Calculated properties

At the r2SCAN level, In4GaAsSb4 (R-3m) (at 2 GPa) (remark: doubtful) shows a density of states N(E) averaged over approximately EF ± 0.2 eV of 0.565 states/eV per atom. According to r2SCAN, WMo (Cmmm) (+2.4% biaxial strain in the (100) plane) has a density of states N(E) averaged over approximately EF ± 0.2 eV of 0.498 states/eV per atom, an average electron speed at the Fermi level of 7.711 10⁵ m/s, an E(ε) − E(0) of 30.11 meV atom⁻¹ and a half-trace of the in-plane stress tensor (compression negative) of 12.53 GPa. At the LAK level, In2AsSb (C222) shows a density of states N(E) averaged over approximately EF ± 0.2 eV of 0.391 states/eV per atom. According to LDA, Be5Hf (P6/mmm) has a density of states N(E) averaged over approximately EF ± 0.2 eV of 0.226 states/eV per atom. At the r2SCAN level, tetragonal Mo2B (I4/mcm) (-2% isotropic strain within the (001) plane) shows a density of states N(E) averaged over approximately EF ± 0.2 eV of 0.619 states/eV per atom, an E(ε) − E(0) of 16.28 meV atom⁻¹ and a half-trace of the in-plane stress tensor (compression negative) of -10.66 GPa. At the SCAN level, CrWN2 (P-6m2) shows a density of states N(E) averaged over approximately EF ± 0.2 eV of 0.604 states/eV per atom, an average electron speed at the Fermi level of 2.529 10⁵ m/s, a spin polarisation of the electronic states near the Fermi level of 81.73 % and a highest spin magnetic moment among all atomic sites of 1.698 μ_B. According to LDA, TaWSe2Te2 (P-6m2) (-0.75% isotropic strain within the (0001) plane) has a density of states N(E) averaged over approximately EF ± 0.2 eV of 0.811 states/eV per atom. At the TPSS level, ordered RuP0.5As0.5 (Pmc2_1) (under +2.25% shear between [010] and [001]) shows a density of states N(E) averaged over approximately EF ± 0.2 eV of 0.533 states/eV per atom. According to LAK, tetragonal WSi2 (uniaxial strain ∥ [110]: +2.4%) has a density of states N(E) averaged over approximately EF ± 0.2 eV of 0.067 states/eV per atom. When unstrained HfN (Fm-3m) is measured, the shear modulus is 141 GPa (isotropic average) and the C12 is 119 GPa (295 K, neutron scattering). When unstrained HfN (rock salt, Fm-3m) is measured, the Young's modulus is 411 GPa and the C44 is 150 GPa. According to PBEsol, rock-salt HfN (Fm-3m) (at the lattice parameters of ScN) has a density of states N(E) averaged over approximately EF ± 0.2 eV of 0.294 states/eV per atom, an average electron speed at the Fermi level of 11.20 10⁵ m/s, a G_VRH of 174.4 GPa, a polycrystalline Young's modulus (Hill) of 440.4 GPa, an elastic tensor component C12 of 119.6 GPa and an elastic tensor component C44 of 124.4 GPa. At the PW91 level, ordered Ta0.5Nb0.5Co3 (P4/mmm) shows a density of states N(E) averaged over approximately EF ± 0.2 eV of 0.910 states/eV per atom. At the rSCAN level, SnGe (Pmna) (-0.5% biaxial strain in the (001) plane) shows a density of states N(E) averaged over approximately EF ± 0.2 eV of 0.069 states/eV per atom, an E(ε) − E(0) of 0.427 meV atom⁻¹ and a half-trace of the in-plane stress tensor (compression negative) of -0.466 GPa. According to PBEsol, PtCo3Si4 (P4mm) has a density of states N(E) averaged over approximately EF ± 0.2 eV of 0.825 states/eV per atom, a spin polarisation of the electronic states near the Fermi level of -47.76 % and a highest spin magnetic moment among all atomic sites of 0.609 μ_B. According to PBE, TiReS4 (P-6m2) has a density of states N(E) averaged over approximately EF ± 0.2 eV of 0.714 states/eV per atom. At the PBE level, Au3Ag5 (Pm) shows a density of states N(E) averaged over approximately EF ± 0.2 eV of 0.265 states/eV per atom. At the PBEsol level, Cd2AsI (R-3m) (-1% biaxial strain in the (10-10) plane) shows a density of states N(E) averaged over approximately EF ± 0.2 eV of 0.234 states/eV per atom, an average electron speed at the Fermi level of 6.298 10⁵ m/s, an E(ε) − E(0) of 1.404 meV atom⁻¹ and a half-trace of the in-plane stress tensor (compression negative) of -0.746 GPa. At the BLYP level, ZrNb2N3 (Immm) (-2.4% isotropic strain within the (100) plane) shows a density of states N(E) averaged over approximately EF ± 0.2 eV of 0.391 states/eV per atom, an E(ε) − E(0) of 21.70 meV atom⁻¹ and a half-trace of the in-plane stress tensor (compression negative) of -12.08 GPa. At the vdW-DF-cx level, Ta2VC3 (P-6) (on the lattice of Ta2VN3) shows a density of states N(E) averaged over approximately EF ± 0.2 eV of 0.619 states/eV per atom. According to LDA, Si3CGe2 (P3m1) (+2.25% biaxial strain in the (0001) plane) (remark: doubtful) has a density of states N(E) averaged over approximately EF ± 0.2 eV of 0.107 states/eV per atom. According to PBE, ZrAg3B2 (P6/mmm) (at the lattice parameters of ZrCo3B2) has a density of states N(E) averaged over approximately EF ± 0.2 eV of 0.315 states/eV per atom. According to PBE+D3(BJ), ReSTe (R3m) has a density of states N(E) averaged over approximately EF ± 0.2 eV of 0.612 states/eV per atom and an average electron speed at the Fermi level of 4.118 10⁵ m/s. At the PBE+D3(BJ) level, HfSnVTe6 (P3m1) shows a density of states N(E) averaged over approximately EF ± 0.2 eV of 0.589 states/eV per atom, a spin polarisation of the electronic states near the Fermi level of 42.93 % and a highest spin magnetic moment among all atomic sites of 1.514 μ_B. According to PBE, PbSrRu2O6 (Fm-3m) (pressure: 6 GPa) (remark: doubtful: the run may have ended in a false, metastable or unconverged electronic or spin state) has a density of states N(E) averaged over approximately EF ± 0.2 eV of 1.029 states/eV per atom and a highest spin magnetic moment among all atomic sites of 0.000 μ_B. According to PBEsol, V3Sb2 (R-3m) (+2% isotropic strain within the (0001) plane) has a density of states N(E) averaged over approximately EF ± 0.2 eV of 0.918 states/eV per atom.